MACE-MPA-0 (machine-learned potential) predicts that Ta4NbW3Ir2 [Amm2, orthorhombic] has a ΔEf of -0.26 eV atom⁻¹.
r²SCAN gives Mg3Sc4Ru [P4/mmm, tetragonal] a unit-cell parameter a of 3.250 Å and a unit-cell parameter c of 16.51 Å.
HSE06+D3(BJ) predicts that a Lu atom occupying a Sn lattice site (3-fold site) in Sn3O4 [P2_1/c, monoclinic] (1 in every 12 substituted) (remark: doubtful: it includes the strain energy of another functional's geometry) has an energy of substitution of -2.55 eV.
Experimentally, V2O5 (Pmmn) has a band gap of 2.06 eV (powder, diffuse reflectance). PBEsol+U predicts that alpha-V2O5 has a theoretical widest gap in the density of states around EF of 2.427 eV and a theoretical HOMO-LUMO gap of 2.427 eV.